First-principles data

compound & space group & case & theory & result & measured \\
\hline
rutile (TiO$_2$) & - & under biaxial strain of -1.2% in the (100) plane & GGA-PBEsol & lattice constant c 2.907 Å; theoretical density 4.309 g/cm³; mean nearest-neighbor separation 1.935 Å; minimum first-shell distance around O 1.935 Å; distance from O to its farthest first-shell neighbor 1.979 Å; out-of-plane strain normal to (100) 1.524 % & unstrained TiO2 (rutile, P42/mnm): a = 4.593, c = 2.961 Å, density 4260 kg/m³ (298 K) \\
Sn2Ge2SSe3 & R-3m & +0.8% biaxial strain in the (0001) plane & PET-MAD-S 1.6 (machine-learned potential) & atomic volume 24.4 Å3/atom & - \\
rhombohedral ScAlO$_3$ & R32, rhombohedral & at a pressure of 8 GPa & GGA-PBEsol & atomic volume 9.7 Å3/atom & ScAlO3 (Pnma) at ambient pressure: volume 9.30 Å³/atom (293 K, diffraction) \\
trigonal Cu$_2$PbGeO$_4$ & P$\bar{3}$m1, trigonal & - & r²SCAN & near-Fermi-level density of states (DOS, window half-width ≈ 0.2 eV) 0.375 states/eV per atom & - \\